## Zn₃S₂Te [No. 156]
Stillinger-Weber (force field) results
incompressibility: 106 GPa

## Cu₂InScO₄ [No. 12]
MACE-MPA-0 (machine-learned potential) results
incompressibility: 118 GPa

## ordered In₀.₇₅Ga₀.₂₅P [No. 25], fixed In₃GaAs₄ cell
DFT-PBEsol results
incompressibility: 39 GPa

## Al₃BAs₄ [No. 215]
r2SCAN+D4 results
incompressibility: 87 GPa

## ordered Ta₀.₅Nb₀.₅S₄ [No. 89]
DFT-PBEsol results
incompressibility: 74 GPa

## Hf₅Zr₂C₇ [No. 139]
PET-OMAD-S (machine-learned potential) results
incompressibility: 223 GPa

## zinc blende magnesium sulfide
DFT-r2SCAN results
incompressibility: 60 GPa
experimental value: MgS (Fm-3m): bulk modulus 78.9 GPa (powder, high-pressure equation of state)

## B-α cesium tin iodide
DFT-r2SCAN results
incompressibility: 17 GPa

## ordered Mg₀.₅Cd₀.₅Se [No. 156]
DFT-PBEsol results
incompressibility: 51 GPa

## In2SeS [R3m]
PET-MAD-S 1.6+D3(BJ) (machine-learned potential) results
incompressibility: 31 GPa

## Te₂MoO₉ [No. 123]
CHGNet 0.3.0 (machine-learned potential) results
incompressibility: 169 GPa

## Pb3Ge5 [Pmm2]
PET-OMat-S (machine-learned potential) results
incompressibility: 39 GPa